DFT-PBEsol predicts that Ce2Ir3PdSi4 [P-4m2] (10 GPa) (remark: doubtful) has a largest spin moment on one atom of 0.000 μB.
DFT-HSE06 predicts that MnPd3 [P63/mmc] has a largest spin moment on one atom of 4.486 μB. Measurements on MnPd3 (tetragonal, I4/mmm) find an ordered moment of 4.1 μB (for Mn, 77 K).
PBEsol+SOC gives MgVSe2 [C2/m] a largest spin moment on one atom of 2.409 μB and a largest orbital moment on one atom, in size of 0.024 μB.
DFT (LDA) predicts that Cs2RhF6 [P-3m1] has a largest spin moment on one atom of 0.526 μB.
DFT (LDA) gives a 2D sheet of CoCl2 a largest spin moment on one atom of 2.408 μB.
HSE03 gives Mg6FeS6O2 [I4/mmm] a largest spin moment on one atom of 2.250 μB.
DFT-HSE06 gives VSn2PtSe8 [P-3m1] a largest spin moment on one atom of 1.436 μB.
DFT-r2SCAN predicts that CoGaB2O6 [R-3] (alternating spin-up and spin-down (10-10) planes) has a largest spin moment on one atom of 3.083 μB.
M06-SX predicts that Ba3Fe2GeO9 [P-3m1] has a largest spin moment on one atom of 3.915 μB.
DFT-HSE06 predicts that CuAs2O6 [P-1] (on the lattice of CuV2O6) has a largest spin moment on one atom of 0.773 μB.
HLE16 gives LiLa2RuO6 [C2/m] (-2.4% isotropic strain within the (001) plane) a largest spin moment on one atom of 2.042 μB. Measurements on unstrained LiLa2RuO6 (P21/c) find an ordered moment of 2.2 μB (powder, for Ru, neutron diffraction).
DFT-r2SCAN gives KSmO2 [R-3m] (+0.75% uniaxial strain along [11-20]) a largest spin moment on one atom of 4.868 μB.
r²SCAN+rVV10 predicts that cubic KMnCl3 (-2% isotropic strain within the (111) plane) has a largest spin moment on one atom of 4.439 μB, an energy relative to the unstrained cell of 4.268 meV/atom and a mean in-plane stress, positive in tension of -1.431 GPa. When unstrained KMnCl3 (α, Pnma) is measured, the ordered moment is 4.6 μB (for Mn).
DFT-HSE06 gives Cs2MoBr5I [I4mm] (remark: doubtful: the run may have ended in a false, metastable or unconverged electronic or spin state) a largest spin moment on one atom of 1.865 μB.
MVS gives CrNi6As [P4/mmm] a largest spin moment on one atom of 2.934 μB.
DFT-HSE06 gives K2LiMnH6 [P-3m1] a largest spin moment on one atom of 1.736 μB.